Simulation summary

trigonal BaCo2O3(CO3) (space group P-3, trigonal) was studied in r²SCAN+U, where its theoretical electronic band gap equals 1.89 eV.

hexagonal Ca5Rh9Si4 (space group P-6m2, hexagonal) was studied in r²SCAN, where its average volume per atom equals 16.8 Å³/atom.

orthorhombic GdAu2 (space group Pnma, orthorhombic) was studied in r²SCAN, where its max. atomic moment equals 7.09 Bohr magnetons, its volume magnetization μ0M equals 1.31 T, its magnitude of the spin polarization at the Fermi level equals 12 % and its energy change from FM to the most stable non-FM ordering equals 2 meV per magnetic atom.

triclinic TlPdSb2O8 (space group P-1, triclinic) was studied in r²SCAN, where its max. atomic moment equals 0.56 Bohr magnetons, its volume magnetization μ0M equals 0.00 T and its energy change from FM to the most stable non-FM ordering equals -24 meV per magnetic atom.

Within r²SCAN+U, tetragonal Bi2NiGaO6 (space group P4mm, tetragonal) is found to have a ΔEf of -1.38 eV per atom.

Within r²SCAN, tetragonal Eu2NiWO6 (space group I4/m, tetragonal) is found to have a total magnetic moment per atom of 1.20 μB per atom.

monoclinic Li3GdCl6 (space group C2/m, monoclinic) was studied in r²SCAN+rVV10 (remark: the magnetic order is undecided), where its max. atomic moment equals 6.94 Bohr magnetons, its volume magnetization μ0M equals 0.38 T and its energy change from FM to the most stable non-FM ordering equals 0.0 meV per magnetic atom.

Experimentally, NaSbSe2 (Fm-3m) has a band gap of 1.3 eV (298 K, approximate). Within HSE06 with spin-orbit coupling, NaSbSe2 (space group C2/c) is found to have a theoretical electronic band gap of 0.80 eV.

tetragonal Ti5GaSb2 (space group I4/mcm, tetragonal) was studied in r²SCAN, where its total magnetic moment per atom equals 0.00 μB per atom.

tetragonal Ni2InOF5 (space group I4_1md, tetragonal) was studied in r²SCAN+U, where its ΔEf equals -2.25 eV per atom.

In the lab, BaClF (P4/nmm) shows a volume of 23.56 Å³/atom (diffraction). matlockite-type barium fluorochloride (space group P4/nmm, tetragonal) was studied in GGA-PBE, where its average volume per atom equals 24.0 Å³/atom.

Within LDA, triclinic SrPb2(PF6)F5 (space group P1, triclinic) is found to have a theoretical electronic band gap of 4.40 eV.

monoclinic Mg2NiMn3O8 (space group C2/m, monoclinic) (transition: Curie) was studied in r²SCAN fit to orders, mean field, where its mean-field TC from exchange constants fitted to the energies of magnetic configurations equals 159 K.

hexagonal Fe3GaAs (space group P-6m2, hexagonal) was studied in GGA-PBE, where its max. atomic moment equals 2.20 Bohr magnetons, its volume magnetization μ0M equals 0.95 T, its magnitude of the spin polarization at the Fermi level equals 7 % and its energy change from FM to the most stable non-FM ordering equals 20 meV per magnetic atom.

cubic tungsten trifluoride (space group Pm-3m, cubic) (transition: Néel) was studied in r²SCAN linear response, Monte Carlo, where its T_N (linear response) equals 519 K.

tetragonal sodium tetrafluoroborate (space group I-4, tetragonal) was studied in GGA-PBE, where its total magnetic moment per atom equals 0.00 μB per atom.